Task: estimate the DFT-PBE result for a sheet of MoS2.
Answer: electron affinity 4.0 eV

Task: estimate the DFT (LDA) result for Hf4CN3 (Cmmm).
Answer: density of states within about 0.4 eV of the Fermi energy 0.254 states/eV per atom

Q: What does DFT-PBE give for the (1 0 0) surface plane of Co3Pd (Imm2) (6.4-Å-thick slab) (remark: doubtful: it includes the strain energy of another functional's geometry)?
A: The specific surface energy is 2.3 J/m^2.

Task: estimate the DFT-PBEsol result for the (0 0 1) surface plane of OsSe2 (Pa-3) (11.9-Å-thick slab).
Answer: specific surface energy 1.4 J/m^2

Task: estimate the DFT-r2SCAN result for the (0 1 0) surface plane of InGa2Sb3 (Cm) (13.5-Å-thick slab).
Answer: mean nearest-neighbour (NN) spacing 2.676 Å, separation of the film's two opposite outermost atomic planes 11.85 Å and minimum interatomic distance 2.635 Å

Q: What does PBE+D3(BJ) give for a sheet of In2Te3 (R-3m) (3 ML)?
A: The workfunction is 5.2 eV.

Task: estimate the DFT-PBEsol result for ordered Si0.75Ge0.25O2 (C2).
Answer: enthalpy of mixing ΔH_mix from the P41212 end members SiO2 and GeO2 7.087 meV atom⁻¹

Q: What does rVV10 give for the neutral point defect Te_Bi (site 1 of 2) in GeBi4Te7 (P-3m1) (vs. pure elements, 36 atoms/cell)?
A: The ΔE_f is 1.3 eV.

Q: What does PET-OMat-S (machine-learned potential) give for the (0 1 0) surface plane of W2MoGe2Si4 (C2/m) (9.1-Å-thick slab)?
A: The specific surface energy is 1.8 J/m^2.

Q: What does DFT-HSE06 give for TiGeSi2N4O2 (P1) (remark: doubtful: it includes the strain energy of another functional's geometry)?
A: The enthalpy of mixing ΔH_mix from the Cm end members GeSiN2O and TiSiN2O is 23.12 meV atom⁻¹.

Task: estimate the DFT-PBEsol result for MnBi (P63/mmc).
Answer: density of states within about 0.2 eV of the Fermi energy 0.523 states/eV per atom, average v_F 5.237 10⁵ m/s, spin polarization ratio near the Fermi energy 0.48 % and largest local magnetic moment (spin contribution) 3.328 μ_B
Measurements on it find an ordered moment of 3.9 μB (for Mn, at 5 K, by neutron diffraction, on a single crystal).

Q: What does LDA (VWN) give for the (0001) surface plane of Cu3Sn (P6_3/mmc) (8.5-Å-thick slab)?
A: The density of states within about 0.2 eV of the Fermi energy is 0.279 states/eV per atom.

Task: estimate the PBE+D3(BJ) result for a sheet of ordered PtSe1.5Te0.5 (P3m1) (2 ML) (remark: doubtful).
Answer: workfunction 4.7 eV

Q: What does DFT-r2SCAN give for ordered In0.5Ga0.5S (Pmn2_1)?
A: The reciprocal of the direction-averaged inverse hole effective mass is 0.731 m_0.

Q: What does DFT-PBEsol give for the (0 1 0) surface plane of δ-CsPbI3 (9.5-Å-thick slab)?
A: The specific surface energy is 0.2 J/m^2.

Task: estimate the r²SCAN+rVV10 result for a sheet of TaMoSe4 (Cm) (2 ML).
Answer: calculated band-gap energy 0.0 eV